## ordered Cd0.4Zn0.6S0.8Se0.2 in No. 160, -1.2% biaxial strain in the (0001) plane
PBEsol results
strain normal to the (0001) plane: 0.840 %

## barium ruthenium tin oxide (Ba2RuSnO6) in No. 123, +2% uniaxial strain along [100]
PBE results
calculated band gap: 0.00 eV

## orthorhombic PtSi in Pnma, -4.5% biaxial strain in the (001) plane
LDA (VWN) results
calculated band gap: 0.00 eV
expt.: unstrained PtSi (B31, Pnma): band gap = 0 eV (a metal, no gap)

## ordered PbHf0.5Ti0.5O3 in No. 25
PBE results
calculated band gap: 2.36 eV

## ordered Ge0.5Si0.5C in No. 115, -1.5% biaxial strain in the (001) plane
LDA results
mean electron mass: 0.31 m_e

## NaMgBO3 in No. 15, +1% uniaxial strain along [100], other dimensions held
PBEsol results
energy relative to the unstrained cell: 0.760 meV/atom
uniaxial stress, positive in tension: 2.384 GPa

## indium telluride (InTe) in No. 187
PBE+D3(BJ) results
shear modulus (Hill average): 13.50 GPa
Young's modulus (Hill average): 34.00 GPa
elastic constant C11: 50.37 GPa
elastic constant C12: 17.96 GPa
elastic constant C13: 12.10 GPa

## rutile FeF2 in No. 136
PBE results
remark: not the ground state
volume: 12.6 Å³/atom
expt.: volume = 12.17 Å³/atom (diffraction)

## cobalt telluride (Co3Te4) in No. 227, +3% biaxial strain in the (001) plane, other dimensions held
PBE results
mean distance to the nearest neighbour: 2.520 Å
shortest distance from Te to its first shell of neighbours: 2.493 Å
longest distance from Te to its first shell of neighbours: 2.612 Å

## Ba2NbSnO6 in P4/mmm
WC results
calculated band gap: 0.00 eV

## barium lead titanium oxide (BaPbTi2O6) in No. 25
PBEsol results
density: 7.082 g/cm³
mean distance to the nearest neighbour: 2.033 Å
lattice constant a: 3.929 Å
lattice constant b: 5.634 Å
lattice constant c: 5.681 Å
mean distance from the Pb site to its 12 nearest neighbours: 2.820 Å

## Cu2InAlO4 in P-3m1, +0.8% biaxial strain in the (0001) plane
PBE results
mean electron mass: 0.54 m_e

## CdS in P63mc, at 4.5 GPa
PBE results
mean electron mass: 0.13 m_e
expt.: CdS (phase not stated) at ambient pressure: electron mass = 0.21 m_e (weighted average over directions)

## bismuth bromide (BiBr3), atomically thin sheet
PBE results
ionization energy: 7.28 eV

## VWN2 in Pmm2, +2.4% biaxial strain in the (001) plane
TPSS results
density of states within about 0.2 eV of the Fermi level: 0.493 states/eV per atom

## lanthanum yttrium lutetium oxide (La2YLuO6) in No. 156, -2% biaxial strain in the (0001) plane
PBEsol results
energy relative to the unstrained cell: 9.254 meV/atom
mean in-plane stress, positive in tension: -5.198 GPa

## lanthanum yttrium aluminum oxide (LaYAl2O6) in No. 123
PBE results
calculated smallest direct gap: 3.262 eV

## La2CoMnO6 in Fm-3m
LDA results
calculated band gap: 0.00 eV

## shcherbinaite (V2O5), -0.5% biaxial strain in the (100) plane
PBEsol results
volume: 12.6 Å³/atom
expt.: unstrained V2O5 (Pmmn): volume = 12.80 Å³/atom (292 K, diffraction)

## strontium zirconium oxide (SrZrO3) in No. 74, -0.8% biaxial strain in the (001) plane
HSE06@PBE results
calculated smallest direct gap: 5.570 eV

## Hf2N2O in No. 3
PBEsol results
energy of formation: -2.30 eV/atom

## rutile TiO2 in P42/mnm, +1.5% biaxial strain in the (001) plane
LDA results
calculated band gap: 1.81 eV
expt.: unstrained TiO2 (rutile, P42/mnm): band gap = 3.1 eV

## Ta2VCN2 in No. 38
r2SCAN+rVV10 results
remark: doubtful: it includes the strain energy of another functional's geometry
energy of formation: -1.03 eV/atom

## lead niobium oxide (Pb2Nb2O7) in No. 227, -0.8% biaxial strain in the (001) plane
HSE06@PBE results
calculated smallest direct gap: 2.582 eV

## GeTiO3 in Pm-3m
PBEsol results
bulk modulus: 198 GPa

## Fe3Ni2 intermetallic in No. 69, +1% biaxial strain in the (001) plane, other dimensions held
rSCAN results
density of states within about 0.2 eV of the Fermi level: 0.757 states/eV per atom
spin polarisation near the Fermi level: -63.99 %
largest spin moment on one atom: 2.785 μB
expt.: unstrained Fe0.6Ni0.4 (alloy, Fm-3m): ordered moment = 2.44 μB (polycrystal, for Fe, 298 K, disordered, neutron scattering)

## Ta3WMo2 intermetallic in No. 38, -2.25% uniaxial strain along [010], other dimensions held
r2SCAN results
mean distance to the nearest neighbour: 2.728 Å
shortest distance from W to its first shell of neighbours: 2.701 Å
longest distance from W to its first shell of neighbours: 2.804 Å

## Zr2CN in P4/mmm, +1.5% biaxial strain in the (100) plane
PBEsol results
lattice constant c: 4.681 Å
density: 6.909 g/cm³
mean distance to the nearest neighbour: 2.314 Å
shortest distance from C to its first shell of neighbours: 2.314 Å
longest distance from C to its first shell of neighbours: 2.341 Å
strain normal to the (100) plane: -0.799 %

## SnGe in P63/mmc
PBEsol results
remark: doubtful: it includes the strain energy of another functional's geometry
energy relative to the Cm structure: 73.27 meV/atom

## PdZnAl6 in Pmmm
PBEsol results
energy of formation: -0.21 eV/atom

## alpha-NaMnO2
r2SCAN results
remark: not the ground state
density: 4.242 g/cm³
mean distance to the nearest neighbour: 2.033 Å
lattice constant a: 5.672 Å
lattice constant b: 2.866 Å
lattice constant c: 5.767 Å
β of the conventional cell: 113.3 °
expt.: a = 5.672, b = 2.856, c = 5.807 Å (powder X-ray diffraction, on the paper's own axes); NaMnO2 (β, Pmmn): density = 4.2 g/cm³

## ordered PbS0.25Se0.75 in No. 123, -4.5% uniaxial strain along [001], other dimensions held
PET-OMat-S (machine-learned potential) results
remark: without LO-TO splitting
top optical phonon: 218 cm-1